Relaxed structures from a DFT study of interstitial Co in AlSb (F-43m)

They can include metastable forms and reference structures, such as a clean host or a free molecule. Learned potentials proposed many of the starting structures, and made any amorphous part.

A periodic cell (Al27CoSb27, charge -1, net moment 2 μB), relaxed in HSE06 with forces of up to 0.15 eV/Å left:
55
Lattice="9.2372 0 -9.2372 0 9.2372 -9.2372 9.2372 9.2372 0" pbc="T T T"
Sb 10.821 10.754 -16.958
Sb 13.912 13.829 -17.02
Sb 16.98 16.895 -16.978
Al 6.236 9.242 -15.466
Al 12.421 15.359 -15.452
Al 9.257 12.276 -15.446
Al 14.49 13.175 -14.5
Sb 10.787 7.67 -13.871
Sb 7.737 10.762 -13.866
Sb 17.02 13.798 -13.936
Sb 13.882 17.053 -13.886
Sb 13.848 10.673 -13.839
Sb 10.717 13.847 -13.828
Co 13.106 14.586 -13.105
Al 15.445 15.328 -12.434
Al 9.244 9.188 -12.305
Al 12.338 12.203 -12.324
Al 6.178 12.297 -12.32
Sb 10.786 4.601 -10.79
Sb 7.655 7.668 -10.804
Sb 13.869 7.671 -10.789
Sb 4.667 10.746 -10.763
Sb 16.965 10.75 -10.82
Sb 7.737 13.823 -10.783
Sb 10.81 16.917 -10.803
Sb 10.747 10.747 -10.749
Sb 13.834 13.834 -10.703
Al 6.219 3.034 -9.25
Al 9.261 6.18 -9.27
Al 3.116 12.304 -9.268
Al 6.188 15.363 -9.287
Al 9.272 18.455 -9.267
Al 3.089 6.168 -9.195
Al 12.308 9.195 -9.246
Al 6.301 9.3 -9.175
Al 9.181 12.209 -9.175
Sb 7.728 4.623 -7.722
Sb 4.671 7.715 -7.725
Sb 10.788 7.682 -7.67
Sb 13.873 10.758 -7.733
Sb 10.79 13.822 -7.734
Sb 7.552 10.959 -7.539
Al 9.18 9.301 -6.289
Al 6.173 6.151 -6.169
Al 3.101 9.191 -6.17
Al 12.326 12.295 -6.175
Al 9.285 15.357 -6.189
Sb 7.729 7.711 -4.664
Sb 10.775 10.744 -4.66
Sb 4.644 4.59 -4.641
Al 3.092 0.043 -3.084
Al 3.097 6.125 -3.099
Al 9.199 6.171 -3.078
Al 6.175 9.187 -3.097
Al 9.271 12.299 -3.119

A periodic cell (Al27CoSb27, charge -2, net moment 1 μB), relaxed in HSE06 with forces of up to 0.13 eV/Å left:
55
Lattice="9.2372 0 -9.2372 0 9.2372 -9.2372 9.2372 9.2372 0" pbc="T T T"
Sb 13.931 13.819 -17.036
Sb 16.969 16.904 -16.967
Sb 10.814 10.769 -16.946
Al 9.259 12.297 -15.412
Al 12.44 15.274 -15.379
Al 15.436 18.451 -15.432
Al 14.485 13.202 -14.494
Sb 17.039 13.782 -13.958
Sb 10.786 7.68 -13.875
Sb 7.726 10.749 -13.866
Sb 13.863 17.023 -13.86
Sb 13.85 10.688 -13.841
Sb 10.693 13.88 -13.834
Co 13.13 14.575 -13.127
Al 15.383 15.248 -12.46
Al 12.381 12.327 -12.376
Al 9.249 9.198 -12.286
Al 6.177 12.292 -12.319
Sb 10.783 4.602 -10.786
Sb 7.638 7.63 -10.849
Sb 13.873 7.681 -10.788
Sb 4.667 10.742 -10.759
Sb 10.796 10.794 -10.796
Sb 16.953 10.765 -10.812
Sb 7.736 13.817 -10.774
Sb 10.803 16.924 -10.795
Sb 13.845 13.874 -10.687
Al 9.256 6.198 -9.262
Al 0.025 9.231 -9.257
Al 12.289 9.203 -9.25
Al 3.12 12.307 -9.265
Al 15.42 12.292 -9.255
Al 6.189 15.365 -9.288
Al 3.087 6.167 -9.188
Al 6.32 9.274 -9.2
Al 9.198 12.182 -9.192
Sb 7.725 4.615 -7.721
Sb 4.67 7.724 -7.723
Sb 13.871 10.746 -7.725
Sb 10.784 13.815 -7.734
Sb 10.836 7.643 -7.648
Sb 7.567 10.93 -7.556
Al 9.203 9.275 -6.308
Al 6.175 6.154 -6.172
Al 3.107 9.205 -6.165
Al 12.326 12.29 -6.175
Al 9.288 15.358 -6.191
Sb 7.726 7.721 -4.664
Sb 10.771 10.738 -4.661
Sb 4.639 4.595 -4.636
Al 3.094 0.04 -3.085
Al 3.093 6.135 -3.094
Al 9.189 6.17 -3.075
Al 6.17 9.201 -3.103
Al 9.271 12.3 -3.122

A periodic cell (Al27CoSb27, charge -3), relaxed in HSE06 with forces of up to 0.12 eV/Å left:
55
Lattice="9.2372 0 -9.2372 0 9.2372 -9.2372 9.2372 9.2372 0" pbc="T T T"
Sb 13.971 13.792 -17.062
Sb 10.805 10.798 -16.922
Sb 16.948 16.922 -16.944
Al 9.288 12.358 -15.354
Al 15.383 18.432 -15.38
Al 12.509 15.209 -15.348
Al 14.484 13.18 -14.497
Sb 17.064 13.75 -14.001
Sb 10.776 7.691 -13.871
Sb 13.871 10.651 -13.856
Sb 7.724 10.756 -13.871
Sb 10.706 13.947 -13.774
Sb 13.819 16.999 -13.811
Co 13.203 14.462 -13.203
Al 15.357 15.184 -12.529
Al 12.44 12.358 -12.431
Al 9.238 9.208 -12.272
Al 6.176 12.289 -12.313
Sb 7.617 7.586 -10.894
Sb 10.778 4.604 -10.78
Sb 13.867 7.691 -10.777
Sb 10.831 10.815 -10.833
Sb 16.932 10.793 -10.802
Sb 7.732 13.816 -10.764
Sb 10.779 16.946 -10.773
Sb 4.665 10.736 -10.75
Sb 13.791 13.941 -10.702
Al 9.249 6.214 -9.256
Al 3.123 12.308 -9.262
Al 15.363 12.35 -9.284
Al 6.194 15.37 -9.289
Al 9.243 0.02 -9.236
Al 3.068 6.186 -9.168
Al 6.335 9.249 -9.225
Al 12.272 9.212 -9.239
Al 9.215 12.168 -9.21
Sb 7.723 4.609 -7.721
Sb 4.67 7.739 -7.726
Sb 13.874 10.754 -7.723
Sb 10.773 13.816 -7.732
Sb 10.879 7.597 -7.627
Sb 7.585 10.902 -7.575
Al 9.228 9.251 -6.324
Al 6.179 6.163 -6.178
Al 3.104 9.206 -6.169
Al 12.318 12.288 -6.174
Al 9.288 15.362 -6.194
Sb 7.728 7.735 -4.664
Sb 10.762 10.733 -4.658
Sb 4.639 4.6 -4.637
Al 3.083 0.043 -3.075
Al 3.089 6.142 -3.09
Al 9.165 6.19 -3.055
Al 6.177 9.198 -3.096
Al 9.269 12.303 -3.126

A periodic cell (Al27CoSb27, charge -1, net moment 2 μB), relaxed in HSE06:
55
Lattice="9.2372 0 -9.2372 0 9.2372 -9.2372 9.2372 9.2372 0" pbc="T T T"
Sb 10.811 10.759 -16.951
Sb 13.887 13.851 -16.961
Sb 16.962 16.899 -16.96
Al 9.258 12.283 -15.421
Al 12.388 15.326 -15.356
Al 15.429 18.442 -15.429
Sb 10.788 7.691 -13.864
Sb 7.715 10.753 -13.877
Sb 13.871 10.765 -13.867
Sb 16.969 13.844 -13.887
Sb 10.703 13.865 -13.851
Sb 13.855 17.019 -13.856
Co 13.169 14.544 -13.172
Al 12.375 12.348 -12.372
Al 15.352 15.319 -12.393
Al 9.245 9.22 -12.309
Al 6.174 12.292 -12.336
Sb 10.786 4.609 -10.783
Sb 7.67 7.645 -10.833
Sb 13.863 7.692 -10.785
Sb 4.633 10.77 -10.778
Sb 10.808 10.793 -10.811
Sb 16.953 10.759 -10.811
Sb 7.703 13.837 -10.786
Sb 10.785 16.922 -10.786
Sb 13.851 13.866 -10.7
Al 6.184 9.211 -9.263
Al 9.256 12.288 -9.256
Al 15.42 12.282 -9.259
Al 6.167 15.369 -9.266
Al 3.075 6.156 -9.208
Al 9.245 6.166 -9.248
Al 12.306 9.223 -9.247
Al 3.109 12.316 -9.247
Al 9.249 18.461 -9.249
Sb 7.716 4.598 -7.718
Sb 4.638 7.698 -7.704
Sb 10.824 7.651 -7.673
Sb 7.717 10.761 -7.718
Sb 13.876 10.751 -7.717
Sb 10.787 13.835 -7.702
Al 6.174 6.136 -6.175
Al 3.107 9.219 -6.156
Al 9.26 9.214 -6.184
Al 6.159 12.313 -6.159
Al 12.337 12.29 -6.174
Al 9.269 15.366 -6.166
Sb 4.631 4.603 -4.631
Sb 7.703 7.697 -4.638
Sb 10.781 10.769 -4.632
Al 3.078 0.019 -3.077
Al 3.091 6.144 -3.089
Al 9.206 6.157 -3.075
Al 6.157 9.217 -3.105
Al 9.254 12.315 -3.107

A periodic cell (Al27CoSb27, net moment 1 μB), relaxed in HSE06 with forces of up to 0.10 eV/Å left:
55
Lattice="9.2372 0 -9.2372 0 9.2372 -9.2372 9.2372 9.2372 0" pbc="T T T"
Sb 10.764 10.783 -16.927
Sb 13.848 13.868 -16.933
Sb 16.929 16.935 -16.93
Al 9.24 6.172 -15.388
Al 12.308 9.255 -15.383
Al 15.389 12.318 -15.394
Al 15.391 18.467 -15.391
Sb 16.933 13.865 -13.851
Sb 10.768 7.717 -13.842
Sb 7.684 10.778 -13.847
Sb 13.846 10.809 -13.845
Sb 10.76 13.867 -13.842
Co 13.849 13.927 -13.843
Sb 13.844 16.934 -13.847
Al 9.231 3.078 -12.303
Al 6.16 6.161 -12.292
Al 12.308 6.17 -12.308
Al 9.229 9.249 -12.305
Al 15.382 9.253 -12.307
Al 12.3 12.318 -12.298
Al 12.3 18.466 -12.299
Sb 10.767 4.634 -10.768
Sb 7.691 7.712 -10.766
Sb 13.84 7.717 -10.768
Sb 4.606 10.776 -10.767
Sb 10.75 10.788 -10.75
Sb 16.926 10.783 -10.766
Sb 7.681 13.862 -10.774
Sb 13.84 13.866 -10.755
Sb 10.76 16.936 -10.76
Al 9.225 0.003 -9.227
Al 6.152 3.077 -9.222
Al 12.301 3.078 -9.231
Al 3.066 6.174 -9.212
Al 9.226 6.16 -9.227
Al 15.388 6.173 -9.241
Al 6.151 9.248 -9.225
Al 12.303 9.25 -9.228
Al 9.228 12.335 -9.225
Sb 7.686 4.633 -7.685
Sb 4.612 7.719 -7.685
Sb 10.759 7.717 -7.693
Sb 7.705 10.787 -7.701
Sb 13.847 10.776 -7.684
Sb 10.774 13.862 -7.679
Al 9.223 3.077 -6.151
Al 12.289 6.163 -6.165
Al 3.074 3.078 -6.143
Al 6.146 6.172 -6.145
Al 9.226 9.249 -6.149
Sb 4.609 4.629 -4.608
Sb 7.686 7.717 -4.611
Sb 10.769 10.776 -4.605
Al 6.143 3.079 -3.072
Al 9.215 6.172 -3.065

A periodic cell (Al27CoSb27, charge +2, net moment 3 μB), relaxed in DD-RSH-CAM:
55
Lattice="9.2372 0 -9.2372 0 9.2372 -9.2372 9.2372 9.2372 0" pbc="T T T"
Sb 13.842 13.855 -16.954
Sb 10.791 10.803 -16.898
Sb 16.914 16.93 -16.937
Al 9.223 6.176 -15.387
Al 12.294 9.215 -15.382
Al 9.24 12.323 -15.37
Sb 13.844 16.954 -13.972
Sb 13.843 10.76 -13.866
Sb 16.936 13.803 -13.912
Sb 10.763 7.689 -13.848
Sb 7.712 10.803 -13.819
Sb 10.782 13.885 -13.83
Al 6.278 6.115 -12.365
Al 9.22 3.089 -12.296
Al 12.296 6.149 -12.315
Al 9.231 9.217 -12.317
Al 15.358 9.223 -12.311
Al 12.268 12.253 -12.347
Co 12.994 16.087 -11.617
Sb 10.761 4.62 -10.779
Sb 7.687 7.699 -10.768
Sb 13.829 7.693 -10.783
Sb 4.597 10.783 -10.772
Sb 10.748 10.763 -10.769
Sb 16.91 10.773 -10.791
Sb 7.655 13.851 -10.769
Sb 10.64 16.954 -10.77
Sb 13.861 13.737 -10.749
Al 12.301 9.223 -9.255
Al 9.19 12.292 -9.264
Al 12.29 3.084 -9.244
Al 9.228 6.143 -9.245
Al 15.364 6.167 -9.249
Al 6.129 9.226 -9.244
Al 9.183 0.093 -9.145
Al 6.241 3.031 -9.131
Al 3.009 6.115 -9.096
Sb 7.716 4.643 -7.657
Sb 4.608 7.697 -7.686
Sb 10.742 7.716 -7.722
Sb 7.657 10.771 -7.717
Sb 13.82 10.771 -7.7
Sb 10.699 13.803 -7.674
Al 6.232 0.092 -6.193
Al 3.08 3.09 -6.154
Al 12.256 6.13 -6.229
Al 9.182 9.217 -6.193
Al 6.109 12.292 -6.185
Al 6.131 6.143 -6.143
Sb 10.688 10.816 -4.689
Sb 4.596 4.619 -4.612
Sb 7.656 7.715 -4.63
Al 3.001 0.151 -3.134
Al 6.127 3.081 -3.081
Al 9.146 6.125 -3.114

A periodic cell (Al27CoSb27, charge +1, net moment 2 μB), relaxed in DD-RSH-CAM with forces of up to 0.17 eV/Å left:
55
Lattice="9.2372 0 -9.2372 0 9.2372 -9.2372 9.2372 9.2372 0" pbc="T T T"
Sb 10.765 10.781 -16.928
Sb 13.847 13.861 -16.924
Sb 16.924 16.955 -16.932
Al 12.291 9.232 -15.4
Al 18.457 15.418 -15.404
Sb 16.915 13.863 -13.852
Sb 10.765 7.697 -13.847
Sb 7.69 10.794 -13.84
Sb 13.844 10.782 -13.846
Sb 10.776 13.863 -13.841
Co 13.872 13.96 -13.81
Sb 13.845 16.966 -13.844
Al 9.221 3.072 -12.292
Al 6.176 6.205 -12.273
Al 12.307 6.158 -12.313
Al 9.228 9.24 -12.325
Al 15.397 9.232 -12.294
Al 12.276 12.283 -12.271
Sb 10.767 4.628 -10.774
Sb 13.843 7.696 -10.773
Sb 4.614 10.794 -10.77
Sb 16.923 10.779 -10.764
Sb 7.689 13.865 -10.769
Sb 13.841 13.865 -10.764
Sb 10.762 16.957 -10.762
Sb 7.712 7.728 -10.74
Sb 10.748 10.756 -10.745
Al 9.225 0.012 -9.227
Al 6.164 3.072 -9.222
Al 12.289 3.072 -9.234
Al 9.229 6.143 -9.226
Al 3.048 6.181 -9.225
Al 15.4 6.176 -9.23
Al 6.126 9.242 -9.227
Al 12.327 9.238 -9.227
Al 9.227 12.332 -9.229
Sb 7.686 4.63 -7.682
Sb 4.61 7.698 -7.685
Sb 10.746 7.724 -7.709
Sb 7.708 10.757 -7.71
Sb 13.839 10.794 -7.686
Sb 10.761 13.865 -7.687
Al 6.165 0.023 -6.165
Al 9.229 3.073 -6.162
Al 12.284 6.199 -6.174
Al 6.176 12.281 -6.183
Al 3.066 3.096 -6.147
Al 6.144 6.159 -6.142
Al 9.227 9.239 -6.13
Sb 4.607 4.626 -4.609
Sb 7.686 7.697 -4.609
Sb 10.762 10.797 -4.615
Al 3.048 0.026 -3.053
Al 6.148 3.095 -3.072
Al 9.232 6.178 -3.053

A periodic cell (Al27CoSb27, net moment 3 μB), relaxed in DD-RSH-CAM with forces of up to 0.14 eV/Å left:
55
Lattice="9.2372 0 -9.2372 0 9.2372 -9.2372 9.2372 9.2372 0" pbc="T T T"
Sb 10.768 10.788 -16.924
Sb 13.857 13.868 -16.939
Sb 16.929 16.946 -16.93
Al 9.239 6.174 -15.394
Al 12.303 9.243 -15.388
Sb 16.939 13.865 -13.858
Sb 10.765 7.714 -13.842
Sb 7.688 10.787 -13.845
Sb 13.846 10.787 -13.846
Sb 10.754 13.864 -13.833
Co 13.85 13.907 -13.839
Sb 13.842 16.968 -13.847
Al 9.232 3.083 -12.303
Al 12.309 6.169 -12.31
Al 9.22 9.243 -12.303
Al 15.389 9.242 -12.303
Al 12.294 12.305 -12.294
Al 15.378 15.393 -12.308
Sb 10.767 4.636 -10.767
Sb 7.684 7.702 -10.772
Sb 13.84 7.715 -10.766
Sb 4.609 10.784 -10.762
Sb 16.923 10.79 -10.768
Sb 7.689 13.864 -10.767
Sb 10.761 16.945 -10.76
Sb 10.746 10.771 -10.748
Sb 13.831 13.863 -10.749
Al 9.226 0.013 -9.227
Al 6.151 3.082 -9.221
Al 12.302 3.084 -9.231
Al 3.06 6.175 -9.213
Al 9.226 6.166 -9.226
Al 15.394 6.175 -9.241
Al 6.154 9.242 -9.232
Al 12.301 9.245 -9.221
Al 9.228 12.319 -9.226
Sb 7.686 4.633 -7.686
Sb 4.613 7.716 -7.688
Sb 10.766 7.708 -7.687
Sb 7.708 10.771 -7.705
Sb 13.844 10.786 -7.687
Sb 10.767 13.865 -7.687
Al 6.157 0.013 -6.157
Al 9.223 3.082 -6.152
Al 9.233 9.244 -6.151
Al 6.157 12.308 -6.161
Al 3.069 3.086 -6.146
Al 6.145 6.17 -6.144
Al 12.306 6.158 -6.148
Sb 4.609 4.628 -4.609
Sb 7.689 7.713 -4.611
Sb 10.766 10.785 -4.607
Al 3.058 0.013 -3.057
Al 6.146 3.086 -3.068
Al 9.215 6.173 -3.06

A periodic cell (Al27CoSb27, charge -1), relaxed in DD-RSH-CAM with forces of up to 0.23 eV/Å left:
55
Lattice="9.2372 0 -9.2372 0 9.2372 -9.2372 9.2372 9.2372 0" pbc="T T T"
Sb 10.819 10.746 -16.964
Sb 13.914 13.825 -17.03
Sb 16.984 16.895 -16.982
Al 6.241 9.237 -15.464
Al 9.24 12.256 -15.456
Al 12.385 15.347 -15.476
Al 14.492 13.198 -14.509
Sb 10.79 7.67 -13.875
Sb 7.734 10.751 -13.86
Sb 10.697 13.838 -13.865
Sb 17.022 13.797 -13.939
Sb 13.877 17.041 -13.907
Sb 13.837 10.704 -13.832
Co 13.081 14.628 -13.083
Al 15.447 15.307 -12.402
Al 9.252 9.186 -12.303
Al 12.33 12.239 -12.297
Al 6.178 12.296 -12.321
Sb 10.787 4.599 -10.792
Sb 7.658 7.676 -10.801
Sb 13.872 7.676 -10.795
Sb 4.669 10.743 -10.767
Sb 16.968 10.741 -10.815
Sb 7.738 13.822 -10.785
Sb 10.826 16.904 -10.815
Sb 10.737 10.758 -10.747
Sb 13.889 13.815 -10.677
Al 9.261 6.178 -9.274
Al 12.311 9.202 -9.255
Al 3.113 12.298 -9.273
Al 6.189 15.367 -9.293
Al 9.282 18.442 -9.276
Al 6.232 3.01 -9.22
Al 3.107 6.157 -9.202
Al 6.303 9.303 -9.169
Al 9.172 12.21 -9.166
Sb 7.731 4.625 -7.718
Sb 4.671 7.717 -7.719
Sb 10.779 7.698 -7.684
Sb 13.869 10.747 -7.717
Sb 10.797 13.82 -7.739
Sb 7.542 10.969 -7.526
Al 9.175 9.306 -6.287
Al 6.172 6.15 -6.166
Al 3.103 9.2 -6.164
Al 12.327 12.296 -6.171
Al 9.29 15.357 -6.193
Sb 7.727 7.712 -4.663
Sb 10.775 10.746 -4.659
Sb 4.643 4.591 -4.637
Al 3.099 0.042 -3.094
Al 3.097 6.127 -3.098
Al 9.204 6.162 -3.088
Al 6.169 9.197 -3.105
Al 9.268 12.296 -3.116

A periodic cell (Al27CoSb27, charge -1, net moment 2 μB), relaxed in DD-RSH-CAM:
55
Lattice="9.2372 0 -9.2372 0 9.2372 -9.2372 9.2372 9.2372 0" pbc="T T T"
Sb 10.821 10.751 -16.962
Sb 13.914 13.838 -17.036
Sb 16.986 16.903 -16.982
Al 12.414 15.368 -15.476
Al 9.259 12.275 -15.444
Al 14.531 13.149 -14.545
Sb 10.789 7.672 -13.874
Sb 7.74 10.768 -13.858
Sb 17.033 13.801 -13.939
Sb 13.894 17.065 -13.912
Sb 13.841 10.683 -13.827
Sb 10.711 13.846 -13.84
Co 13.083 14.608 -13.084
Al 15.438 15.311 -12.434
Al 9.24 9.179 -12.306
Al 12.319 12.187 -12.288
Al 6.174 12.3 -12.317
Sb 10.785 4.601 -10.792
Sb 7.642 7.666 -10.81
Sb 13.874 7.673 -10.793
Sb 4.666 10.745 -10.763
Sb 16.974 10.746 -10.813
Sb 7.739 13.816 -10.779
Sb 10.831 16.901 -10.82
Sb 10.724 10.736 -10.73
Sb 13.846 13.808 -10.672
Al 9.256 6.183 -9.277
Al 3.111 12.301 -9.271
Al 6.2 15.372 -9.293
Al 9.29 18.442 -9.279
Al 6.232 3.024 -9.232
Al 3.097 6.156 -9.187
Al 12.31 9.193 -9.248
Al 6.3 9.303 -9.172
Al 9.164 12.202 -9.157
Sb 7.733 4.629 -7.715
Sb 4.674 7.72 -7.723
Sb 10.776 7.692 -7.678
Sb 13.869 10.756 -7.729
Sb 10.785 13.816 -7.733
Sb 7.521 10.97 -7.518
Al 9.17 9.311 -6.291
Al 6.248 0.019 -6.231
Al 6.171 6.156 -6.164
Al 3.102 9.197 -6.17
Al 12.326 12.298 -6.171
Al 9.29 15.364 -6.197
Sb 7.728 7.719 -4.666
Sb 10.771 10.745 -4.663
Sb 4.641 4.595 -4.637
Al 3.102 0.044 -3.101
Al 3.096 6.129 -3.098
Al 9.192 6.164 -3.085
Al 6.181 9.193 -3.094
Al 9.271 12.295 -3.116

A periodic cell (Al27CoSb27, charge -2, net moment 1 μB), relaxed in DD-RSH-CAM with forces of up to 0.16 eV/Å left:
55
Lattice="9.2372 0 -9.2372 0 9.2372 -9.2372 9.2372 9.2372 0" pbc="T T T"
Sb 13.929 13.819 -17.038
Sb 16.987 16.904 -16.977
Sb 10.814 10.774 -16.948
Al 15.454 18.455 -15.45
Al 12.396 15.255 -15.414
Al 14.544 13.2 -14.512
Sb 17.085 13.799 -13.972
Sb 10.797 7.694 -13.875
Sb 7.716 10.75 -13.866
Sb 13.88 17.039 -13.901
Sb 13.841 10.717 -13.829
Sb 10.627 13.864 -13.828
Co 13.139 14.604 -13.085
Al 15.487 15.286 -12.443
Al 9.251 9.203 -12.3
Al 6.164 12.288 -12.318
Al 12.327 12.305 -12.35
Sb 10.789 4.6 -10.784
Sb 7.667 7.657 -10.827
Sb 13.87 7.685 -10.787
Sb 4.656 10.725 -10.768
Sb 10.772 10.777 -10.768
Sb 16.963 10.764 -10.812
Sb 7.716 13.814 -10.77
Sb 10.806 16.903 -10.813
Sb 13.881 13.855 -10.643
Al 9.261 6.189 -9.26
Al 0.045 9.224 -9.27
Al 3.125 12.296 -9.271
Al 6.185 15.372 -9.286
Al 3.088 6.142 -9.199
Al 12.294 9.198 -9.243
Al 6.305 9.277 -9.192
Al 9.181 12.19 -9.178
Al 15.431 12.261 -9.231
Sb 7.716 4.619 -7.726
Sb 4.656 7.723 -7.734
Sb 10.819 7.652 -7.65
Sb 13.876 10.737 -7.717
Sb 10.793 13.81 -7.741
Sb 7.542 10.939 -7.541
Al 9.192 9.286 -6.302
Al 9.228 3.046 -6.189
Al 0.083 6.13 -6.205
Al 6.163 6.159 -6.177
Al 3.115 9.217 -6.168
Al 12.326 12.285 -6.174
Sb 7.704 7.736 -4.667
Sb 10.774 10.73 -4.657
Sb 4.636 4.596 -4.639
Al 3.1 0.015 -3.107
Al 3.093 6.136 -3.096
Al 9.143 6.174 -3.076
Al 6.159 9.215 -3.098
Al 9.281 12.297 -3.123

A periodic cell (Al27CoSb27, charge -3), relaxed in DD-RSH-CAM:
55
Lattice="9.2372 0 -9.2372 0 9.2372 -9.2372 9.2372 9.2372 0" pbc="T T T"
Sb 13.995 13.792 -17.066
Sb 16.955 16.918 -16.951
Sb 10.812 10.804 -16.92
Al 9.281 12.353 -15.356
Al 12.511 15.193 -15.358
Al 15.393 18.435 -15.391
Al 14.453 13.221 -14.465
Sb 17.074 13.742 -14.025
Sb 10.786 7.688 -13.877
Sb 13.876 10.668 -13.858
Sb 7.724 10.753 -13.87
Sb 10.685 13.951 -13.767
Sb 13.83 16.999 -13.824
Co 13.162 14.497 -13.165
Al 15.368 15.166 -12.537
Al 12.432 12.358 -12.428
Al 9.241 9.199 -12.279
Al 6.173 12.286 -12.315
Sb 7.619 7.585 -10.894
Sb 10.784 4.598 -10.784
Sb 13.875 7.688 -10.786
Sb 4.659 10.73 -10.758
Sb 10.823 10.802 -10.825
Sb 16.93 10.799 -10.808
Sb 7.73 13.815 -10.773
Sb 10.768 16.953 -10.763
Sb 13.788 13.941 -10.687
Al 9.254 6.208 -9.262
Al 3.133 12.311 -9.262
Al 15.366 12.345 -9.277
Al 6.201 15.37 -9.301
Al 9.239 0.035 -9.23
Al 3.06 6.191 -9.164
Al 6.328 9.246 -9.226
Al 12.28 9.203 -9.243
Al 9.215 12.176 -9.21
Sb 7.723 4.614 -7.72
Sb 4.665 7.734 -7.72
Sb 13.874 10.75 -7.724
Sb 10.783 13.816 -7.733
Sb 10.876 7.599 -7.629
Sb 7.587 10.902 -7.577
Al 9.228 9.249 -6.315
Al 6.174 6.157 -6.173
Al 3.108 9.211 -6.166
Al 12.322 12.285 -6.173
Al 9.301 15.361 -6.2
Sb 7.72 7.729 -4.661
Sb 10.773 10.727 -4.654
Sb 4.636 4.597 -4.633
Al 3.084 0.028 -3.076
Al 3.09 6.141 -3.091
Al 6.175 9.202 -3.1
Al 9.272 12.304 -3.134
Al 9.155 6.197 -3.045

A periodic cell (Al27CoSb27, charge -3), relaxed in DD-RSH-CAM with forces of up to 0.11 eV/Å left:
55
Lattice="9.2372 0 -9.2372 0 9.2372 -9.2372 9.2372 9.2372 0" pbc="T T T"
Sb 10.808 10.775 -16.968
Sb 13.935 13.82 -17.04
Sb 16.985 16.909 -16.981
Al 15.455 18.437 -15.467
Al 12.389 15.262 -15.429
Al 14.532 13.211 -14.501
Sb 17.077 13.797 -13.957
Sb 10.792 7.693 -13.878
Sb 7.702 10.744 -13.879
Sb 10.63 13.839 -13.854
Sb 13.893 17.033 -13.906
Sb 13.835 10.716 -13.823
Co 13.119 14.649 -13.067
Al 15.492 15.292 -12.42
Al 12.346 18.461 -12.35
Al 9.246 9.216 -12.307
Al 6.168 12.271 -12.319
Al 12.331 12.319 -12.335
Sb 10.794 4.613 -10.784
Sb 7.672 7.677 -10.823
Sb 13.874 7.694 -10.779
Sb 4.65 10.722 -10.775
Sb 10.774 10.78 -10.77
Sb 16.973 10.769 -10.808
Sb 7.72 13.81 -10.778
Sb 10.827 16.882 -10.83
Sb 13.882 13.85 -10.641
Al 9.264 6.194 -9.256
Al 3.126 12.296 -9.273
Al 6.193 15.369 -9.285
Al 9.289 18.434 -9.283
Al 3.095 6.135 -9.191
Al 12.295 9.21 -9.234
Al 6.303 9.285 -9.191
Al 9.176 12.189 -9.177
Al 15.439 12.253 -9.227
Sb 7.71 4.639 -7.731
Sb 4.653 7.727 -7.725
Sb 13.88 10.744 -7.71
Sb 10.787 13.807 -7.735
Sb 10.819 7.671 -7.648
Sb 7.538 10.944 -7.533
Al 9.191 9.29 -6.295
Al 9.207 3.028 -6.216
Al 6.162 6.158 -6.172
Al 3.104 9.225 -6.173
Al 12.32 12.271 -6.176
Al 9.303 15.366 -6.205
Sb 7.708 7.732 -4.659
Sb 4.631 4.591 -4.635
Sb 10.781 10.727 -4.647
Al 3.097 6.142 -3.091
Al 9.161 6.153 -3.087
Al 6.168 9.217 -3.09
Al 9.287 12.294 -3.115

A periodic cell (Al27CoSb27, charge -1, net moment 2 μB), relaxed in DD-RSH-CAM with forces of up to 0.15 eV/Å left:
55
Lattice="9.2372 0 -9.2372 0 9.2372 -9.2372 9.2372 9.2372 0" pbc="T T T"
Sb 10.814 10.76 -16.965
Sb 13.896 13.875 -17
Sb 16.969 16.919 -16.968
Al 9.26 12.282 -15.438
Al 15.356 12.381 -15.361
Al 12.418 15.356 -15.418
Sb 10.797 7.703 -13.869
Sb 7.736 10.773 -13.875
Sb 13.851 10.822 -13.851
Sb 17.012 13.862 -13.901
Sb 13.898 17.074 -13.904
Sb 10.708 13.829 -13.824
Co 13.241 14.384 -13.239
Al 15.419 15.349 -12.427
Al 9.218 9.181 -12.328
Al 6.171 12.294 -12.335
Al 12.244 12.163 -12.243
Sb 10.794 4.607 -10.791
Sb 7.66 7.648 -10.803
Sb 13.866 7.705 -10.797
Sb 4.634 10.765 -10.784
Sb 16.962 10.766 -10.815
Sb 7.707 13.839 -10.788
Sb 10.803 16.911 -10.802
Sb 10.699 10.693 -10.701
Sb 13.818 13.835 -10.701
Al 9.255 6.151 -9.258
Al 3.117 12.312 -9.257
Al 15.431 12.288 -9.263
Al 9.265 18.447 -9.271
Al 3.073 6.152 -9.2
Al 6.178 9.229 -9.245
Al 12.324 9.185 -9.217
Al 9.21 12.29 -9.207
Sb 7.717 4.612 -7.716
Sb 4.636 7.71 -7.702
Sb 10.792 7.655 -7.663
Sb 7.675 10.786 -7.672
Sb 13.874 10.773 -7.737
Sb 10.789 13.836 -7.702
Al 6.215 0.031 -6.218
Al 0.049 6.149 -6.184
Al 6.17 6.152 -6.168
Al 3.114 9.239 -6.151
Al 9.244 9.235 -6.177
Al 12.339 12.293 -6.169
Sb 4.633 4.61 -4.632
Sb 7.704 7.708 -4.634
Sb 10.793 10.761 -4.631
Al 3.102 0.006 -3.096
Al 3.094 6.15 -3.094
Al 9.203 6.151 -3.074
Al 6.15 9.239 -3.112
Al 9.266 12.31 -3.115
Al 6.182 6.152 -0.05
